Simulation summary

| Formula | Symmetry | Case | Functional | Remark | Result | experimental value |
|---|---|---|---|---|---|---|
| Zn2GeTe4 | I-42m | - | PBEsol | - | elastic constant C13 27.40 GPa; elastic constant C33 50.17 GPa; elastic constant C44 27.90 GPa; Poisson's ratio (Hill average) 0.256; longitudinal speed of sound in a polycrystal 3.132 km/s; transverse speed of sound in a polycrystal 1.794 km/s | - |
| tetragonal Al2In2SbAs3 | P-4m2 | +1.5% uniaxial strain along [001], other dimensions held | r²SCAN | - | energy relative to the unstrained cell 1.665 meV/atom; uniaxial stress, positive in tension 1.310 GPa | - |
| hexagonal MgS (magnesium sulfide) | P63mc | started as P63mc | DD-RSH-CAM | - | calculated band gap 5.37 eV | - |
| monoclinic MgCa2Se3 | Cc | - | r²SCAN | doubtful | hole mass (harmonic mean over directions) 5.795 m_e | - |
| cubic Cu4NbMg | F-43m | - | r2SCAN-L | - | volume 13.9 Å³/atom | - |
| tetragonal Au4Rb2K4BrCl | I-4m2 | - | mBEEF | - | volume 33.5 Å³/atom | - |
| trigonal Ga3Hg3Te2SeI3 | P31m | - | HSE06+D3 | without LO-TO splitting | highest zone-center phonon 257 cm-1 | - |
| tetragonal GaInLa2 | P4/mmm | - | r²SCAN | - | lowest optical phonon at the zone centre (negative if imaginary) 73.11 cm⁻¹ | - |
| 2H-silver | - | +4.5% shear strain between [0001] and [11-20] | HSE12s | - | calculated band gap 0.00 eV | unstrained Ag (Fm-3m): band gap 0 eV (a metal, no gap) |
| monoclinic AlGaB2N4 | Pm | - | r2SCAN-L | doubtful | electron effective mass 0.47 m_e | - |
| hexagonal ZnMg5O6 | P-6m2 | +2% biaxial strain in the (11-20) plane | HSE06+BSE | - | binding energy of the lowest direct exciton 0.776 eV; energy of the lowest bright exciton 3.624 eV; refractive index at 589 nm with excitons 1.787 | - |
| zinc-blende cadmium sulfide | F-43m | - | r²SCAN | - | mean lattice thermal conductivity at 300 K 15.84 W/(m K); mean lattice thermal conductivity at 300 K with a single isotope of each element 16.74 W/(m K) | CdS (P63mc): thermal conductivity 0.16 W/(cm K) (283 K) |
| rhombohedral LuLaPS | R3m | - | PBEsol | - | resistivity times mean free path, ρλ (mean over directions) 16.88 10⁻¹⁶ Ω m²; resistivity times mean free path, ρλ (in the basal plane) 17.54 10⁻¹⁶ Ω m²; resistivity times mean free path, ρλ (along c) 15.71 10⁻¹⁶ Ω m²; Poisson's ratio (Hill average) 0.250; longitudinal speed of sound in a polycrystal 4.843 km/s; transverse speed of sound in a polycrystal 2.795 km/s | - |
| cubic SnRhZrLi | F-43m | - | PBEsol | - | static dielectric constant 28.6 | - |
| Zr2Se3Te | P3m1 | on the lattice of Pt2Se3Te | BEEF-vdW | - | density of states within about 0.2 eV of the Fermi level 0.243 states/eV per atom | - |
| trigonal InB2P2Sb | P3m1 | - | PET-OMat-S (machine-learned potential) | without LO-TO splitting | highest zone-center phonon 704 cm-1 | - |